When SnWSe4 in P-6m2, No. 187 is calculated with PBE+rVV10L, the calculated energy gap is 0.00 eV.
We ran DFT-PBE on Ga2PBr in P3m1, No. 156 (remark: doubtful: it includes the strain energy of another functional's geometry) and found that its formation energy per atom is -0.23 eV atom⁻¹.
We ran SevenNet-0 (machine-learned potential) on MgZnSnO4 in Imma, No. 74 (+1% biaxial strain in the (001) plane) and found that its energy difference ΔE with respect to the unstrained lattice is 1.110 meV atom⁻¹ and its mean in-plane stress σ∥ (positive = tensile) is 1.450 GPa.
When Cu4In3GaO8 in P-3m1, No. 164 is calculated with MACE-MPA-0 (machine-learned potential), the softest optical mode frequency at q = 0 (negative if unstable) is 23.08 cm⁻¹.
We ran HSE06@PBE on AlBN2 in Pmma, No. 51 and found that its calculated energy gap is 3.50 eV.
We ran PET-OMat-S (machine-learned potential) on Pd3Au3Sn2 in Pmm2, No. 25 (at 8 GPa) and found that its atomic volume is 16.9 Å³ per atom.
We ran DFT (LDA) on CsRbSnF6 in P3m1, No. 156 (+2% biaxial strain in the (10-10) plane, other dimensions held) and found that its conduction-band effective mass is 0.67 m0.
We ran PET-OMat-S (machine-learned potential) on CrNbS4 in Cmmm, No. 65 and found that its atomic volume is 19.3 Å³ per atom.
We ran DFT-PBE on K2MgPtF6 in I4/mmm (at 5 GPa) and found that its atomic volume is 14.8 Å³ per atom.
We ran DFT-PBEsol on Mg2Zn3CdO6 in Cm, No. 8 (-1.5% uniaxial strain along [010]) and found that its a is 12.11 Å, its length of lattice vector b is 3.252 Å, its lattice parameter c is 7.850 Å, its ρ is 5.029 g/cm3, its average nearest-neighbor distance ⟨dNN⟩ is 1.983 Å and its distance from cadmium to the closest atom in its first coordination shell is 2.156 Å.
We ran DFT-r2SCAN on YPtSb in F-43m and found that its Hill shear modulus is 52.81 GPa, its VRH Young's modulus is 136.2 GPa, its elastic tensor component C11 is 177.8 GPa, its elastic tensor component C12 is 72.97 GPa and its elastic tensor component C44 is 53.07 GPa.
When MnSe in P63/mmc is calculated with PW91, the net spin moment is 0.00 Bohr magnetons per atom.
When a sheet of Ge2SSe (on the lattice of Sn2SSe) is calculated with DFT-HSE06, the ionisation energy is 5.49 eV.
When NiSO3F in P2_1/c, No. 14 is calculated with PBE+U, the net spin moment is 0.00 Bohr magnetons per atom.
When Sr2NbTiO6 in P4/mmm (-1% uniaxial strain along [001]) is calculated with DFT-PBE, the atomic volume is 12.8 Å³ per atom.
When a nanosheet of ZnHgBr4 (+3.6% biaxial strain in its plane) is calculated with PBE+D4, the hole conductivity effective mass (directional harmonic mean) is 0.989 m0, the energy difference ΔE with respect to the unstrained lattice is 13.75 meV atom⁻¹ and the mean in-plane 2D stress (positive = tensile) is 1.337 N/m.
We ran DFT-PBE on Zr10Al6O in P-31m (-2.4% biaxial strain in the (11-20) plane) and found that its atomic volume is 18.8 Å³ per atom.
We ran PBEsol+D3(BJ) on AlGaZnO4 in R3m, No. 160 (remark: without LO-TO splitting) and found that its highest optical phonon frequency at Γ is 748 cm⁻¹.
When CaCu5 in P6/mmm, No. 191 (+1.5% biaxial strain in the (0001) plane, other dimensions held) is calculated with DFT-PBEsol, the calculated energy gap is 0.00 eV.
When Nb3IrSi4 in Pm, No. 6 is calculated with DFT-PBE (remark: doubtful: it includes the strain energy of another functional's geometry), the formation energy per atom is -0.45 eV atom⁻¹.
We ran AM05 on Li2Pt7Pd7 in Cm, No. 8 (-1.6% biaxial strain in the (010) plane) and found that its electronic density of states near the Fermi level (within about 0.4 eV) is 1.066 states/eV per atom.
When LaPdGa2 in Cmmm, No. 65 is calculated with MACE-MPA-0 (machine-learned potential), the Hill shear modulus is 32.02 GPa and the VRH Young's modulus is 83.49 GPa.
Experimentally, TlSe (I4/mcm) has a volume of 28.02 Å³/atom (diffraction). We ran PET-OMAD-S (machine-learned potential) on TlSe in P63/mmc and found that its atomic volume is 32.1 Å³ per atom.
We ran DFT-PBE on Pb2ZrNbO6 in Fm-3m, No. 225 (+2.4% biaxial strain in the (001) plane) and found that its electronic density of states near the Fermi level (within about 0.2 eV) is 0.371 states/eV per atom.
When NbMoN2 in Pmm2 is calculated with DFT-PBE, the formation energy per atom is -0.76 eV atom⁻¹.
We ran DFT-PBEsol on bridgmanite (magnesium metasilicate) in Pnma, No. 62 (+1.5% uniaxial strain along [100], other dimensions held) and found that its average nearest-neighbor distance ⟨dNN⟩ is 1.851 Å, its distance from silicon to the closest atom in its first coordination shell is 1.808 Å and its longest Si–X distance (X = first-shell neighbor) is 1.809 Å.
When W2MoReTe8 in Pmm2, No. 25 is calculated with r2SCAN+rVV10, the atomic volume is 25.8 Å³ per atom.
As measured, unstrained SnO2 (phase not stated) has a band gap of 3.5 eV (before swift heavy ion irradiation). We ran GW (G0W0 from LDA) on tin dioxide (SnO2) in P4_2/nmc, No. 137 (on the lattice of ZrO2) and found that its calculated energy gap is 1.62 eV.
We ran DFT (LDA) on zirconium ditelluride (ZrTe2) in P-3m1, No. 164 and found that its atomic volume is 27.6 Å³ per atom.
When Hf3SnS8 in P-3m1, No. 164 is calculated with PBE+D3(BJ), the a is 3.615 Å, the lattice parameter c is 23.11 Å, the ρ is 5.784 g/cm3 and the average nearest-neighbor distance ⟨dNN⟩ is 2.546 Å.
When Ni3AgAl4 in Cmmm, No. 65 is calculated with DFT-PBEsol, the a is 6.061 Å, the length of lattice vector b is 11.84 Å, the lattice parameter c is 2.836 Å, the ρ is 6.396 g/cm3, the average nearest-neighbor distance ⟨dNN⟩ is 2.522 Å and the distance from nickel to the closest atom in its first coordination shell is 2.493 Å.
We ran DFT-PBE on ScInGa2N4 in Pm, No. 6 and found that its calculated energy gap is 1.45 eV.